Computed values

* rocksalt MgTe: HSE12 calculated band gap 1.31 eV; vs measured: MgTe (F-43m): band gap 3.6 eV
* CsNaTlSb [R3m]: HSEsol calculated band gap 0.73 eV
* In3Ga2AlN6 [P2], neutral N vacancy (next to 2 Ga and 2 In), 24-atom cell: r2SCAN (remark: doubtful: the moment doesn't fit the electron count, so bands are partly filled on this k-mesh) net magnetic moment of the simulation cell (spin only) 0.777 Bohr magnetons, maximum site-projected spin moment 0.066 Bohr magnetons
* MgZr3Pd12 [P4/mmm], neutral Pd monovacancy (V_Pd) (site 2 of 5), supercell size: 32 atoms: r2SCAN-L density of states N(E) averaged over approximately E_F ± 0.4 eV 0.353 states/eV per atom
* Ta2W3S9Se [R3m], neutral W monovacancy (V_W) (site 2 of 3), 45-atom cell, μ_i = μ_i(pure element): r2SCAN (remark: doubtful: it includes the strain energy of another functional's geometry) formation energy 5.58 eV
* orthorhombic SrHfO3 [Pnma], substitutional Y impurity at the Sr site (Y_Sr), 1 out of 8: SCAN+rVV10 (remark: doubtful: it includes the strain energy of another functional's geometry) ΔE_sub 1.45 eV
* Ti4VGa3 [I4/mmm], Al substituting for Ga (8-fold site), 1 in 12: PET-OMat-S (machine-learned potential) ΔE_sub 0.15 eV
* Ti2TaMo3 [P3m1]: SevenNet-l3i5 (machine-learned potential) elastic stiffness coefficient c44 37.17 GPa, ν_VRH 0.404, longitudinal wave speed c_L in a polycrystal 5.054 km/s, transverse elastic wave velocity in the polycrystal 2.027 km/s, elastic Debye temperature θ_D 269.3 K
* Ca2MnBiO6 [C2/m]: PBEsol volume per atom 12.3 A^3/atom
* Mn6Rh5Pd (010) surface [Cmmm], 19.1 Å slab: MACE-MPA-0 (machine-learned potential) surface energy 1.80 J/m2
* NaLiC2N2 [Pmc21]: LDA (remark: doubtful: it includes the strain energy of another functional's geometry) ΔH_mix relative to LiCN (Pnma) and NaCN (Pnma) 4.877 meV atom⁻¹
* InGa7Se4S4 [Pm], neutral S monovacancy (V_S) (site 2 of 4), supercell size: 32 atoms: rVV10 calculated widest gap in the density of states around E_F 0.331 eV, calculated HOMO-LUMO gap 0.331 eV